crystal	symmetry	system	theory	remark	result	expt.
tetragonal Cd2Cu2MnTi2 (001) surface	#139	-	DFT-r2SCAN	-	surface energy σ 0.8 J/m2	-
Sr3PtHf2O9	Cmcm	-	DFT-HSE06	-	calculated minimum direct energy gap 2.70 eV	-
rhombohedral B2C6Cs3 (0001) surface	#166	-	r2SCAN+rVV10	-	surface energy σ 0.1 J/m2	-
orthorhombic P4Sc3Zr	#65	-	DFT-r2SCAN	-	average volume per atom 19 A^3/atom	-
rhombohedral Au2C2SiTi4	#160	-	DFT-r2SCAN	-	D_calc 8.47 g/cm³; formation energy ΔE_cp relative to the most competing phases 94 meV/atom; E_coh 5.74 eV atom⁻¹; total DOS at the Fermi energy 0.43 per eV per atom	-
Bi2Se3	P21/m	-	r2SCAN+rVV10	-	formation energy from the elements -0.4 eV atom⁻¹	Bi2Se3 (R-3m): formation enthalpy -139.95 kJ/mol, or -0.2901 eV/atom
Pt2OS	P-4m2	-	HSEsol	-	average volume per atom 15 A^3/atom	-
cubic LiPt2Ti	#225	-	DFT-PBEsol	-	D_calc 13.14 g/cm³; formation energy ΔE_cp relative to the most competing phases 46 meV/atom; total DOS at the Fermi energy 0.67 per eV per atom	-
tetragonal Al3BaIr4Zr	#123	-	DFT-r2SCAN	-	formation energy from the elements -0.8 eV atom⁻¹	-
Bi2Be3S6	I-43m	-	r2SCAN+rVV10	-	D_calc 4.44 g/cm³; formation energy ΔE_cp relative to the most competing phases 78 meV/atom; E_coh 3.99 eV atom⁻¹	-
rhombohedral HgSSeZn	#160	-	HSE06+D3	-	average volume per atom 23 A^3/atom	-
cubic HgPo	#216	-	r2SCAN+rVV10	-	D_calc 8.95 g/cm³; formation energy ΔE_cp relative to the most competing phases 25 meV/atom; E_coh 1.62 eV atom⁻¹; total DOS at the Fermi energy 0.02 per eV per atom	HgPo (halite type, Fm-3m): density 11.1 g/cm³
monoclinic As6K2Si7	#12	-	r2SCAN+rVV10	-	average volume per atom 26 A^3/atom	-
triclinic O6PbSnTi	#2	-	G₀W₀@r2SCAN	-	calculated G₀W₀ quasiparticle band gap 3.07 eV	-
monoclinic AlIrO8V2	#12	-	r2SCAN+U	-	bulk modulus K 179 GPa	-
orthorhombic F3GaNa2O4Te	#74	-	DFT-HSE06	-	calculated E_g 3.4 eV	-
orthorhombic AuInO2	#63	-	DFT-r2SCAN	with spin-orbit coupling	formation energy ΔE_cp relative to the most competing phases 51 meV/atom	-
rhombohedral GeNa2O6Te	#146	-	DFT-r2SCAN	-	average volume per atom 12 A^3/atom	GeNa2O6Te (P-31c): volume 11.96 Å³/atom (diffraction)
tetragonal AlO36Ti17	#119	-	r2SCAN+U	-	D_calc 3.83 g/cm³; formation energy ΔE_cp relative to the most competing phases 28 meV/atom; total DOS at the Fermi energy 0.14 per eV per atom	-
Rb4NaVWO4F8	Cm	(111) surface	r2SCAN+rVV10	-	surface energy σ 0.3 J/m2	-
tetragonal AlCu2Ni	#139	-	DFT-PBEsol	-	magnetization M 0.0 μB per atom	-
TaNbB2	Pmn21	-	DFT-r2SCAN	-	D_calc 10.82 g/cm³; formation energy ΔE_cp relative to the most competing phases 4 meV/atom; E_coh 7.56 eV atom⁻¹; total DOS at the Fermi energy 0.19 per eV per atom	-
tetragonal As3NaRu3Sr	#129	-	r2SCAN+rVV10	-	⟨γ⟩_Wulff 0.82 J/m2; relative area of the most exposed facet family in the Wulff construction 62 %; degree of flatness of the equilibrium particle shape 3.52; elongation of the equilibrium crystal habit 1; sphericity of the Wulff shape 0.72; E_f of a 5 nm nanoparticle -0.486 eV atom⁻¹	-
orthorhombic Ba4O10Th3	#61	-	DFT-r2SCAN	-	bulk modulus K 106 GPa	-